Relaxed structures from a DFT study of C on In's site in InN (P63mc); C relaxed off the site

They can include metastable forms, forms that only their symmetry keeps from distorting, and reference structures, such as a clean host or a free molecule. Many lattices were held, and may come from another functional.

A supercell with the defect (1 C, 35 In and 36 N atoms, charge +1), relaxed in r2SCAN:
72
Lattice="10.6553 0 0 5.3277 9.2278 0 0 0 11.4581" pbc="T T T"
In 3.548 2.126 0.016
In 8.876 5.023 0.02
In 12.493 5.085 0.016
In 7.011 8.252 0.021
C 11.211 2.371 0.194
N 10.91 2.198 1.563
N 7.106 2.079 2.119
N 14.233 8.191 2.118
N 3.597 2.087 2.167
N 5.361 5.147 2.157
N 8.9 5.13 2.16
N 12.485 5.147 2.166
N 7.117 8.221 2.161
N 10.659 8.205 2.158
In 8.886 1.029 2.645
In 1.81 1.054 2.758
In 10.696 4.117 2.757
In 5.348 1.024 2.854
In 3.596 4.127 2.887
In 7.12 4.108 2.865
In 5.342 7.189 2.865
In 8.889 7.183 2.869
In 12.44 7.196 2.854
N 8.902 1.039 4.848
N 1.754 1.048 4.936
N 10.663 4.072 4.935
N 5.312 1.024 5.023
N 7.127 4.111 5.034
N 5.347 7.194 5.033
N 12.422 7.164 5.023
N 3.563 4.108 5.054
N 8.862 7.168 5.052
In 3.528 2.047 5.719
In 7.118 2.039 5.663
In 10.633 2.038 5.679
In 5.348 5.139 5.721
In 8.917 5.107 5.738
In 12.415 5.108 5.719
In 7.105 8.245 5.739
In 10.649 8.199 5.721
In 14.203 8.221 5.663
N 7.056 2.034 7.831
N 10.563 1.998 7.84
N 14.167 8.171 7.831
N 3.473 2.039 7.916
N 5.343 5.136 7.889
N 12.38 5.065 7.916
N 10.623 8.184 7.891
N 8.936 5.083 7.96
N 7.094 8.273 7.96
In 5.283 1.013 8.555
In 8.8 0.98 8.618
In 3.563 4.108 8.558
In 7.105 4.071 8.553
In 12.397 7.145 8.555
In 5.301 7.195 8.553
In 8.857 7.165 8.607
In 1.664 1.107 8.668
In 10.669 3.963 8.669
N 8.681 0.911 10.709
N 5.191 0.995 10.734
N 3.603 4.131 10.733
N 7.113 4.072 10.729
N 12.336 7.073 10.733
N 5.307 7.201 10.729
N 8.811 7.139 10.791
N 1.408 1.442 10.999
N 10.83 3.574 10.998
In 7.052 2.005 11.391
In 5.374 5.154 11.438
In 10.612 8.178 11.44
In 14.14 8.18 11.391

A supercell with the defect (1 C, 95 In and 96 N atoms, charge +1), relaxed in r2SCAN:
192
Lattice="14.2071 0 0 7.1036 12.3037 0 0 0 17.1871" pbc="T T T"
In 3.571 2.131 0.027
In 12.455 4.986 0.023
In 16.063 5.104 0.027
In 8.77 11.368 0.023
C 14.786 2.385 0.207
N 14.484 2.211 1.566
N 10.662 2.073 2.12
N 15.985 11.279 2.146
N 19.558 11.272 2.121
N 3.605 2.082 2.174
N 7.116 2.061 2.157
N 5.361 5.145 2.162
N 8.896 5.135 2.154
N 12.451 5.115 2.165
N 16.038 5.156 2.174
N 7.12 8.212 2.154
N 10.667 8.209 2.15
N 14.216 8.203 2.164
N 17.774 8.207 2.157
N 8.88 11.301 2.164
N 12.436 11.285 2.164
In 12.433 1.025 2.665
In 8.89 1.024 2.834
In 1.814 1.056 2.762
In 10.658 4.104 2.85
In 14.253 4.119 2.762
In 12.439 7.182 2.847
In 7.108 10.253 2.85
In 10.663 10.257 2.847
In 17.763 10.262 2.835
In 5.36 1.023 2.87
In 3.601 4.129 2.881
In 7.127 4.108 2.86
In 5.346 7.193 2.861
In 8.891 7.183 2.854
In 15.997 7.205 2.87
In 14.211 10.255 2.855
N 1.771 1.052 4.933
N 12.482 1.055 4.864
N 14.228 4.083 4.934
N 5.337 1.028 5.035
N 8.894 1.029 5.007
N 3.571 4.112 5.038
N 7.118 4.108 5.032
N 10.668 4.109 5.013
N 5.34 7.186 5.032
N 8.891 7.184 5.027
N 12.439 7.178 5.018
N 15.99 7.184 5.035
N 7.116 10.26 5.013
N 10.66 10.259 5.017
N 14.209 10.254 5.028
N 17.77 10.264 5.007
In 10.688 2.049 5.662
In 3.553 2.056 5.702
In 7.118 2.055 5.721
In 14.217 2.057 5.695
In 5.346 5.137 5.736
In 8.895 5.133 5.724
In 12.455 5.121 5.686
In 15.988 5.126 5.703
In 7.117 8.213 5.724
In 10.665 8.208 5.725
In 14.209 8.205 5.729
In 17.77 8.213 5.721
In 8.887 11.302 5.686
In 12.434 11.279 5.729
In 15.988 11.282 5.707
In 19.549 11.307 5.661
N 10.663 2.047 7.842
N 19.536 11.286 7.842
N 3.541 2.05 7.877
N 7.098 2.048 7.892
N 14.205 2.049 7.862
N 5.326 5.125 7.907
N 8.889 5.126 7.897
N 12.443 5.121 7.863
N 15.978 5.117 7.877
N 7.108 8.21 7.897
N 10.661 8.205 7.901
N 14.202 8.194 7.903
N 17.754 8.198 7.892
N 8.881 11.291 7.862
N 12.422 11.277 7.903
N 15.977 11.274 7.878
In 1.772 1.026 8.584
In 5.317 1.028 8.587
In 8.883 1.024 8.561
In 12.426 1.022 8.564
In 3.545 4.096 8.592
In 7.109 4.099 8.584
In 10.671 4.094 8.571
In 14.206 4.097 8.584
In 5.329 7.182 8.584
In 8.883 7.179 8.59
In 12.428 7.162 8.597
In 15.98 7.166 8.588
In 14.202 10.249 8.584
In 7.106 10.269 8.571
In 10.641 10.257 8.597
In 17.76 10.256 8.561
N 8.863 1.019 10.734
N 12.41 1.013 10.729
N 17.745 10.242 10.734
N 1.759 1.028 10.757
N 5.298 1.028 10.769
N 3.539 4.093 10.778
N 7.105 4.099 10.756
N 10.671 4.098 10.754
N 14.202 4.084 10.757
N 12.421 7.149 10.782
N 15.971 7.149 10.769
N 5.326 7.18 10.756
N 8.881 7.178 10.764
N 14.189 10.242 10.758
N 7.109 10.268 10.754
N 10.627 10.258 10.781
In 7.09 2.045 11.438
In 10.638 2.04 11.436
In 14.175 2.032 11.436
In 5.328 5.127 11.437
In 8.886 5.122 11.438
In 7.103 8.211 11.438
In 17.747 8.194 11.438
In 15.972 11.272 11.433
In 19.517 11.269 11.437
In 3.522 2.044 11.482
In 12.445 5.101 11.495
In 15.963 5.104 11.482
In 10.654 8.202 11.466
In 14.198 8.192 11.452
In 8.864 11.303 11.495
In 12.417 11.276 11.452
N 7.062 2.043 13.614
N 10.61 2.035 13.596
N 14.123 2.001 13.598
N 5.332 5.128 13.613
N 8.886 5.123 13.615
N 7.105 8.209 13.615
N 14.188 8.181 13.629
N 17.732 8.169 13.614
N 19.5 11.246 13.596
N 12.404 11.271 13.629
N 15.953 11.26 13.607
N 3.481 2.04 13.683
N 12.482 5.065 13.709
N 15.939 5.07 13.684
N 10.66 8.204 13.652
N 8.852 11.351 13.708
In 5.291 1.018 14.307
In 8.843 1.008 14.3
In 3.568 4.11 14.312
In 7.107 4.094 14.298
In 10.646 4.07 14.304
In 12.429 7.142 14.336
In 15.959 7.148 14.307
In 5.324 7.183 14.298
In 8.872 7.172 14.308
In 14.181 10.237 14.306
In 17.727 10.229 14.3
In 7.072 10.259 14.305
In 10.624 10.267 14.336
In 12.361 0.984 14.367
In 1.664 1.106 14.408
In 14.222 3.963 14.408
N 5.251 1.025 16.486
N 8.793 1.004 16.471
N 12.307 0.953 16.464
N 3.611 4.135 16.482
N 7.126 4.1 16.475
N 10.669 4.071 16.476
N 12.445 7.072 16.518
N 15.945 7.111 16.485
N 5.338 7.197 16.475
N 8.882 7.178 16.482
N 14.157 10.224 16.484
N 17.698 10.189 16.471
N 7.085 10.279 16.476
N 10.572 10.317 16.518
N 1.433 1.456 16.737
N 14.408 3.589 16.737
In 10.628 1.997 17.118
In 19.476 11.282 17.12
In 7.064 2.052 17.171
In 8.904 5.124 17.169
In 5.386 5.16 17.18
In 7.114 8.224 17.169
In 10.654 8.201 17.168
In 14.192 8.177 17.184
In 17.741 8.168 17.171
In 12.401 11.278 17.184
In 15.951 11.26 17.154

A supercell with the defect (1 C, 35 In and 36 N atoms, charge +1), relaxed in HSE06 with r2SCAN's correction to the forces for the k-mesh:
72
Lattice="10.6243 0 0 5.3121 9.2009 0 0 0 11.4247" pbc="T T T"
In 3.547 2.126 0.022
In 8.852 5.016 0.027
In 12.467 5.074 0.021
In 6.998 8.227 0.028
C 11.202 2.378 0.195
N 10.906 2.204 1.552
N 7.08 2.07 2.121
N 14.188 8.16 2.12
N 3.586 2.08 2.165
N 5.346 5.129 2.157
N 8.874 5.111 2.158
N 12.45 5.129 2.165
N 7.094 8.194 2.159
N 10.627 8.178 2.158
In 1.805 1.049 2.749
In 8.815 0.998 2.681
In 10.666 4.103 2.747
In 5.323 1.017 2.852
In 3.585 4.112 2.883
In 7.098 4.094 2.863
In 5.326 7.164 2.863
In 8.861 7.159 2.866
In 12.398 7.165 2.851
N 1.752 1.046 4.922
N 8.873 1.033 4.86
N 10.635 4.061 4.921
N 5.299 1.022 5.014
N 3.557 4.098 5.044
N 7.11 4.101 5.024
N 8.842 7.149 5.041
N 12.389 7.144 5.014
N 5.335 7.174 5.024
In 3.52 2.044 5.706
In 7.093 2.039 5.661
In 10.607 2.035 5.667
In 5.336 5.126 5.711
In 8.894 5.095 5.724
In 12.383 5.093 5.706
In 7.088 8.223 5.725
In 10.623 8.178 5.711
In 14.166 8.19 5.661
N 7.031 2.027 7.818
N 10.533 1.989 7.82
N 14.126 8.139 7.818
N 3.463 2.03 7.897
N 12.344 5.047 7.897
N 5.325 5.117 7.872
N 8.907 5.065 7.94
N 7.071 8.245 7.94
N 10.592 8.158 7.874
In 5.265 1.007 8.54
In 3.55 4.093 8.54
In 7.082 4.057 8.536
In 12.359 7.12 8.54
In 5.285 7.169 8.537
In 8.771 0.972 8.594
In 1.658 1.101 8.642
In 10.637 3.948 8.643
In 8.83 7.141 8.585
N 8.648 0.904 10.671
N 5.184 0.997 10.711
N 3.602 4.124 10.708
N 7.1 4.065 10.706
N 12.308 7.055 10.71
N 5.299 7.184 10.707
N 8.796 7.123 10.763
N 1.423 1.444 10.963
N 10.815 3.574 10.962
In 7.043 2.003 11.363
In 5.364 5.142 11.411
In 10.591 8.16 11.413
In 14.107 8.164 11.362

A supercell with the defect (1 C, 35 In and 36 N atoms, charge +1), relaxed in PBEsol with r2SCAN's correction to the forces for the k-mesh:
72
Lattice="10.6145 0 0 5.3072 9.1924 0 0 0 11.4318" pbc="T T T"
In 3.539 2.118 0.022
In 8.852 5.007 0.025
In 12.448 5.071 0.021
In 6.992 8.228 0.026
C 11.166 2.362 0.197
N 10.864 2.185 1.565
N 7.078 2.068 2.116
N 14.178 8.156 2.117
N 3.581 2.074 2.166
N 5.338 5.123 2.156
N 8.864 5.107 2.16
N 12.434 5.124 2.165
N 7.089 8.185 2.16
N 10.617 8.17 2.157
In 8.857 1.026 2.646
In 1.797 1.047 2.76
In 10.651 4.094 2.759
In 5.327 1.016 2.855
In 3.578 4.106 2.886
In 7.092 4.09 2.865
In 5.321 7.158 2.865
In 8.853 7.152 2.87
In 12.391 7.166 2.854
N 8.873 1.037 4.843
N 1.752 1.046 4.93
N 10.627 4.058 4.929
N 5.297 1.023 5.016
N 3.554 4.095 5.046
N 7.106 4.099 5.026
N 8.834 7.143 5.045
N 12.381 7.139 5.016
N 5.333 7.169 5.026
In 3.518 2.042 5.713
In 7.097 2.035 5.656
In 10.597 2.033 5.677
In 5.332 5.123 5.714
In 8.889 5.091 5.734
In 12.373 5.09 5.713
In 7.084 8.217 5.734
In 10.614 8.171 5.714
In 14.155 8.194 5.656
N 7.028 2.022 7.817
N 10.52 1.985 7.831
N 14.112 8.136 7.817
N 3.459 2.026 7.902
N 12.331 5.042 7.903
N 5.32 5.112 7.875
N 8.901 5.06 7.946
N 10.581 8.149 7.876
N 7.066 8.238 7.945
In 5.261 1.005 8.541
In 3.547 4.089 8.545
In 7.076 4.052 8.54
In 12.348 7.114 8.54
In 5.279 7.164 8.54
In 8.763 0.971 8.606
In 8.821 7.133 8.594
In 1.656 1.099 8.662
In 10.626 3.945 8.663
N 8.672 0.921 10.696
N 5.18 0.993 10.712
N 3.594 4.117 10.712
N 7.093 4.058 10.707
N 12.296 7.053 10.71
N 5.292 7.177 10.708
N 8.785 7.115 10.769
N 1.404 1.435 10.976
N 10.788 3.561 10.975
In 7.031 2 11.37
In 5.36 5.137 11.419
In 10.576 8.15 11.421
In 14.092 8.153 11.371
